Formula & Space group & System & Theory & Remark & Result & expt. \\
\hline
Hf4NbC2N3 & Cm & Cl substituting for C (site 1 of 2), 1 in 6 & hybrid DFT (HSE06) & - & substitution energy 3.56 eV & - \\
orthorhombic Ti$_4$ZnN$_2$ & Cmcm, No. 63 & - & SCAN+rVV10 & - & density of states within about 0.4 eV of the Fermi level 0.432 states/eV per atom & - \\
Zr5AgSn3 & P63/mcm & - & r2SCAN+SOC & - & density of states within about 0.4 eV of the Fermi level 0.674 states/eV per atom & - \\
Hf2Zr5C3N4 & Cm & neutral Zr vacancy (site 3 of 5), 42-atom cell & DFT (r2SCAN) & - & mean outward shift of the defect site's first shell of neighbours 0.131 Å; largest shift of a host atom 0.149 Å & - \\
orthorhombic CaSn$_2$Te$_3$ & Immm, No. 71 & (001) slab, thickness t = 13.4 Å & PET-OMat-S (machine-learned potential) & - & surface energy 0.30 J/m2 & - \\
orthorhombic GaSe & Cmcm, No. 63 & - & PET-OMat-S+D3(BJ) (machine-learned potential) & - & volume 24.6 Å³/atom & GaSe (P63/mmc): volume = 24.13 Å³/atom (diffraction) \\
Ti3Pd & Pm-3n & V substituting for Ti, 1 in 24 & DFT (PBEsol) & - & density of states within about 0.4 eV of the Fermi level 1.274 states/eV per atom & - \\
TaSn2 & I4/mcm & (101) surface, 8.6 Å film & DFT (PBEsol) & - & calculated band gap 0.00 eV & - \\
hexagonal Ba$_4$CaInAl$_5$ & P$\bar{6}$m2, No. 187 & - & r2SCAN+SOC & - & density of states within about 0.4 eV of the Fermi level 0.551 states/eV per atom & - \\
La3Pt2Si4 & C2/m & (001) surface, 8.3 Å film & OFR2 & - & work function 3.52 eV & - \\
trigonal HfTiP & P31m, No. 157 & neutral Ti vacancy defect, 27-atom simulation cell, with respect to the elemental phases & SCAN & doubtful: it includes the strain energy of another functional's geometry & defect formation energy 1.56 eV & - \\
monoclinic La$_2$Pt$_8$P & Cm, No. 8 & neutral Pt vacancy defect (site 1 of 5), 33 atoms per supercell & MS-PBEl & - & density of states within about 0.4 eV of the Fermi level 0.455 states/eV per atom & - \\
Fe2Ni5 & R-3m & - & MACE-MPA-0 (machine-learned potential) & - & elastic constant C44 70.95 GPa; Poisson's ratio (Hill average) 0.312; longitudinal speed of sound in a polycrystal 5.870 km/s; transverse speed of sound in a polycrystal 3.070 km/s; elastic Debye temperature 456.7 K & - \\
monoclinic MoAl$_4$ & Cm, No. 8 & Ge-for-Al substitution (site 1 of 7), on 1 of 24 sublattice sites & r2SCAN+SOC & doubtful: it includes the strain energy of another functional's geometry & substitution energy 0.36 eV & - \\
Y3Pd2Ga3Ge & P-62m & (10-10) surface, 6.4 Å film & SCAN+rVV10 & - & density of states within about 0.2 eV of the Fermi level 0.613 states/eV per atom & - \\
TaAl & I41/amd & Ge substituting for Al, 1 in 18 & SevenNet-0 (machine-learned potential) & - & substitution energy -0.16 eV & - \\
tetragonal BaIr$_4$Si$_4$ & I4/m, No. 87 & - & DFT (PBEsol) & - & volume 17.4 Å³/atom & - \\
orthorhombic TaRu$_6$Ga$_5$ & Cmmm, No. 65 & (010) slab, thickness t = 6.4 Å & DFT (r2SCAN) & - & density of states within about 0.2 eV of the Fermi level 0.807 states/eV per atom & - \\
monoclinic Ba$_2$TiOF$_6$ & Cc, No. 9 & Br-for-F substitution (site 2 of 6), on 1 of 24 sublattice sites & DFT (PBEsol) & - & substitution energy 3.41 eV & - \\
Ge6SSeTe4 & P3m1 & - & rVV10 & - & shear modulus (Hill average) 18.86 GPa; Young's modulus (Hill average) 47.97 GPa; elastic constant C11 84.01 GPa; elastic constant C12 24.70 GPa & - \\
triclinic OsLa$_{6}$I$_{10}$ & P$\bar{1}$, no. 2 & Os$_{i}$ (q = 0) defect, simulation box of 34 atoms & DFT (PBEsol) & - & calculated gap between filled and empty levels 0.000 eV & - \\
orthorhombic Cu$_3$BiSe$_4$ & Pmn2$_1$, No. 31 & - & DFT (PBEsol) & - & density of states within about 0.4 eV of the Fermi level 0.600 states/eV per atom; shear modulus (Hill average) 13.65 GPa; Young's modulus (Hill average) 38.33 GPa; Poisson's ratio (Hill average) 0.405; longitudinal speed of sound in a polycrystal 3.607 km/s; transverse speed of sound in a polycrystal 1.445 km/s & - \\
cubic CsMnCl$_3$ & - & neutral H interstitial, 30 atoms per supercell & DFT (LDA) & - & net spin moment of the cell 1 μB; largest spin moment on one atom 4.672 μB & - \\
rhombohedral LuBiO$_2$ & R$\bar{3}$m, No. 166 & - & MACE-MPA-0 (machine-learned potential) & - & shear modulus (Hill average) 43.20 GPa; Young's modulus (Hill average) 116.2 GPa; elastic constant C11 195.3 GPa; elastic constant C12 73.76 GPa; elastic constant C13 73.99 GPa; elastic constant C33 309.5 GPa & - \\
hexagonal ZnTe & P6$_4$22, No. 181 & Fe-for-Zn substitution, on 1 of 12 sublattice sites & DFT (r2SCAN) & - & substitution energy 1.23 eV & - \\
rhombohedral Cu$_2$MoBr$_6$ & R$\bar{3}$, No. 148 & ultrathin sheet, thickness 1 layer & TM & - & work function 5.74 eV & - \\
Fe4Sb4Se3S & P1 & - & MACE-MPA-0 (machine-learned potential) & - & shear modulus (Hill average) 77.04 GPa; Young's modulus (Hill average) 188.5 GPa; highest zone-centre vibration of the computed cell 342.2 cm⁻¹; energy of mixing from FeSbSe and FeSbS in the P21/c structure 7.631 meV/atom; Poisson's ratio (Hill average) 0.223; longitudinal speed of sound in a polycrystal 5.312 km/s & - \\
tetragonal CdSn$_4$Se$_5$ & I4/mmm, No. 139 & (100) slab, thickness t = 8.4 Å & SCAN+rVV10 & - & calculated band gap 0.98 eV & - \\
monoclinic V$_5$Pd$_7$ & C2/m, No. 12 & - & DFT (PBEsol) & without LO-TO splitting & top optical phonon 261 cm-1 & - \\
tetragonal TiCoAl & I4mm, No. 107 & neutral Co vacancy defect, 27 atoms per supercell & hybrid DFT (HSE06) & - & density of states within about 0.4 eV of the Fermi level 0.564 states/eV per atom & - \\
RhSbO4 & P21/c & (010) surface, 6.9 Å film & DFT (PBEsol) & - & electron affinity 6.04 eV & - \\
BaMo2F8 & Immm & (010) surface, 4.2 Å film & hybrid DFT (HSE06) & not the ground state & ionization energy 6.28 eV & - \\